Simulation summary

rev-vdW-DF2 gives intermetallic SrAcRh [#59] a formation energy from the elements of -0.44 eV/atom.
hybrid DFT (HSE06) gives Ge2ON2 [#36] a computed minimum direct band gap of 4.51 eV and a computed Eg^SOC of 4.36 eV.
DFT (r2SCAN) gives a (311)-oriented surface of intermetallic Mn5Fe5Ga2 [#12] a surface energy of 1.82 J m-2.
DFT (r2SCAN) predicts that a (001)-oriented surface of CuAl3As2Se2 [#115] has a surface energy of 0.31 J m-2.
hybrid DFT (HSE06) predicts that the strontium niobium oxide SrNb2O6 [#200] has a computed band-gap energy of 2.86 eV. Experimentally, SrNb2O6 (P21/c) has a band gap of 4.18 eV (powder, UV-vis diffuse reflectance absorption edge).
DFT (r2SCAN) predicts that the potassium sodium aluminum arsenide K2NaAlAs2 [#72] has a volume of 27.1 Å³ per atom.
HSE06 with 50% exact exchange gives Mg4ZnAl3Cr4S16 [#10] (share: 50) a HSE06 band gap with 50% exact exchange of 0.00 eV.
r2SCAN+rVV10 predicts that BaGe(PO4)2 [#147] has a ρ of 4.45 g/cm³, an E_hull (compound itself excluded from the hull) of -45 meV/atom and a cohesive energy (E_coh) of 5.63 eV/atom.